1. RbPdVS4 [I4/mcm]: r²SCAN+rVV10 calculated least direct gap 1.47 eV
2. Li2PbRuCl8 [P-1]: HSE calculated least direct gap 1.56 eV
3. Na3Er3ThTe8 [R-3m]: HSE (remark: 4f levels left out) calculated least direct gap 1.77 eV, calculated band gap with spin-orbit coupling 1.46 eV, calculated least direct gap with spin-orbit coupling 1.46 eV
4. Ba2InF8 [P-1]: HSE calculated least direct gap 3.63 eV
5. zirconium diselenide [P6_3mc]: HSE calculated least direct gap 1.83 eV, calculated band gap with spin-orbit coupling 0.92 eV, calculated least direct gap with spin-orbit coupling 1.63 eV [measured: ZrSe2 (P-3m1): smallest direct gap = 1.61 eV, band gap = 1.12 eV (single crystal, optical absorption)]
6. C10H8Cu2N8 [P2_1/c]: HSE calculated least direct gap 1.83 eV, calculated band gap with spin-orbit coupling 1.82 eV
7. RbPHS3 [C2/m]: HSE calculated least direct gap 3.43 eV, calculated band gap with spin-orbit coupling 3.36 eV
8. NiV3O8 [C2]: HSE calculated least direct gap 2.37 eV
9. SrHgZnF6 [P-31c]: HSE calculated least direct gap 4.97 eV, calculated band gap with spin-orbit coupling 4.83 eV, calculated least direct gap with spin-orbit coupling 4.83 eV
10. K3HoAc2Se6 [C2/m]: HSE (remark: 4f levels left out) calculated least direct gap 3.35 eV, calculated band gap with spin-orbit coupling 2.95 eV, calculated least direct gap with spin-orbit coupling 3.30 eV
11. ZnInGaO4 [R3m]: GW (G0W0@r²SCAN) calculated least direct gap 3.48 eV, quasiparticle weight at valence top 0.77, quasiparticle weight at conduction bottom 0.84, calculated band gap with spin-orbit coupling 3.45 eV, calculated least direct gap with spin-orbit coupling 3.45 eV [measured: ZnInGaO4 (R-3m): band gap = 3.5 eV (single crystal)]
12. Sr2Pb2ErCu3O8 [P4/mmm]: r²SCAN+U (remark: 4f levels left out) calculated least direct gap 1.11 eV, calculated band gap with spin-orbit coupling 1.00 eV